compound, space group, system, method, cell volume per atom [Å³ per atom], measured
Pd2Sn, Cmc21, -, HSEsol, 16.6, -
Rb2CuCl3 (rubidium copper chloride), No. 139, -, DFT (PBEsol), 29.2, -
CdO, P42/mmc, -, DFT (PBEsol), 16.0, CdO (Fm-3m): volume 12.95 Å³/atom (diffraction)
Pd2AlGe (palladium aluminum germanide), No. 14, -, hybrid DFT (HSE06), 15.6, -
Sn3CdS4 (tin cadmium sulfide), No. 221, -2.4% equibiaxial strain in (001), MACE-MPA-0 (machine-learned potential), 23.3, -
Ti-Mo-Pt compound TiMoPt4, No. 47, -, MACE-MPA-0 (machine-learned potential), 15.5, -
Nb3Mo2WC2N4, Cm, -, DFT (r2SCAN), 10.6, -
Hf4N2AsS, P-6m2, -, DFT (PBEsol), 14.5, -
W2Cr3N5, P-6m2, -, DFT (r2SCAN), 9.1, -
Y-Cr-Ru compound Y2CrRu2, No. 71, -, DFT (r2SCAN), 19.3, -
K4Na2SbBi, No. 187, -, sX-LDA, 36.4, -
Mo3HfSe2Te6, No. 156, -1.2% uniaxial strain parallel to [0001], r²SCAN+rVV10, 25.3, -
Cs2NaAlI6, P-3m1, -, DFT (r2SCAN), 43.9, -
Cu2Se3 (copper selenide), No. 166, -, rVV10, 18.8, -
Os2PO5, No. 141, -1% uniaxial strain parallel to [001], PET-MAD-S 1.6 (machine-learned potential), 11.6, -
B5PBi2Sb2, No. 119, -, DFT (r2SCAN), 17.6, -
Mo-Mn-Fe-Ga compound MoMnFeGa, No. 216, -, DFT (r2SCAN), 12.4, -
CuSnBi, R-3m, at 1.5 GPa, r²SCAN+SOC, 24.1, -
LiAcFeH6 (lithium actinium iron hydride), No. 156, -1.5% uniaxial strain parallel to [0001], SevenNet-0 (machine-learned potential), 10.1, -
Ni-Co-Au-In compound Ni4Co2AuIn3, No. 6, -0.75% equibiaxial strain in (001), DFT (PBEsol), 15.0, -
Mg3V2O8 (magnesium vanadium oxide), No. 166, -, DFT (PBEsol), 11.2, -
Zr-Ir-Ni compound Zr2IrNi, No. 38, -, DFT (r2SCAN), 17.6, -
Sr2TeI2, No. 164, -, rev-vdW-DF2, 41.8, -
CsRbVF2Br4, I-4m2, -, hybrid DFT (HSE06), 33.0, -